Task: estimate the PBE result for CrVWO$_{6}$ (space group #163).
Answer: calculated E$_{g}$ 0.00 eV

Task: estimate the r2SCAN+U+rVV10 result for RbVMoF$_{6}$ (space group #47).
Answer: mass per unit volume 4.04 g cm⁻³ and E$_{hull}$ (compound itself excluded from the hull) 51 meV per atom

Q: What does HSE06 give for famatinite-type Cu$_{3}$AsSe$_{4}$?
A: The volume per atom is 21.6 A^3/atom.

Task: estimate the a fit to the RPA's screening (on r2SCAN's bands) result for K$_{2}$AgH$_{3}$ (space group #64).
Answer: screening wavenumber 1.17 Å⁻¹

Task: estimate the an optimally tuned hybrid (PBE-based) result for Cs$_{3}$Ag$_{3}$Bi$_{2}$ (space group #166).
Answer: optimally tuned short-range exact-exchange fraction 28.9 % and Wannier function spread (tuning orbital) 5.08 Å²

Q: What does PBE give for ZrNi4As2 (space group P42/mnm)?
A: The net magnetic moment μ is 0.00 μ_B/atom.

Task: estimate the r2SCAN+rVV10 result for Cs$_{2}$AgTcCl$_{6}$ (space group #225).
Answer: max. atomic moment 1.43 μ_B

Task: estimate the r2SCAN result for Co18In (space group R-3).
Answer: volume per atom 11.3 A^3/atom

Q: What does HSE06 give for KB$_{2}$PO$_{6}$ (space group #9)?
A: The calculated E$_{g}$ (direct) is 8.38 eV.

Q: What does HSE06 give for Li$_{2}$Ca(CO$_{3}$)$_{2}$ (space group #148)?
A: The calculated E$_{g}$ (direct) is 7.09 eV.

Task: estimate the r2SCAN result for UO$_{3}$ (space group #62) (without spin polarization).
Answer: volume per atom 14.0 A^3/atom
As measured, UO3 (Pm-3m) has a volume of 17.82 Å³/atom (diffraction).

Q: What does r2SCAN+rVV10 give for AlVO4 (space group I41md)?
A: The enthalpy of formation is -2.83 eV atom⁻¹.